Calculated properties

ordered Sc₀.₇₅In₀.₂₅N (C2/m, #12), -1.5% biaxial strain parallel to (001), zero out-of-plane strain / revPBE / calculated minimum vertical band gap: 1.508 eV
ordered GaP₀.₄As₀.₄Sb₀.₂ (I-4m2, #119) / PBE0 / calculated minimum vertical band gap: 2.004 eV
In₂GaP₃ (indium gallium phosphide) (Cm, #8), -0.5% (001) biaxial strain / GLLB-SC / calculated minimum vertical band gap: 1.780 eV
CaHfO₂S (P4/mmm, #123) / r²SCAN / calculated minimum vertical band gap: 3.002 eV
HInO₂ (Pmn2₁, #31), ε_[001] = +3%, uniaxial / GGA-PBEsol / calculated minimum vertical band gap: 1.824 eV [lab value: HInO2 (Pmn21): optical gap = 3.7 eV (at an unstated temperature, by diffuse reflectance, on a powder)]
Rb3TaO8 (I-42m) / HSE06@PBE / calculated minimum vertical band gap: 6.056 eV
lead indium niobate (Amm2, #38) / r²SCAN / calculated minimum vertical band gap: 3.366 eV
BaSrHf2O6 (P4/mmm), +2% biaxial strain in the (001) plane / HSE06@PBE / calculated minimum vertical band gap: 5.532 eV
ordered Mg₀.₅Zn₀.₅O (Pmc2₁, #26), ε_[100] = +1.6%, uniaxial / GW (G0W0@PBEsol) / calculated minimum vertical band gap: 3.785 eV [lab value: Mg0.5Zn0.5O (alloy, P63mc): band gap = 4.5 eV (film)]
TaSbO5 (I4mm) / HSE06@PBE / calculated minimum vertical band gap: 3.904 eV
Na₂PtO₆ (sodium platinum oxide) (R-3, #148), pressurized to 1.5 GPa / GLLB-SC / calculated minimum vertical band gap: 2.414 eV
NaLaAlTaO₆ (F-43m, #216), at the lattice parameters of NaLaFeTaO₆ / GGA-PBEsol / calculated minimum vertical band gap: 3.298 eV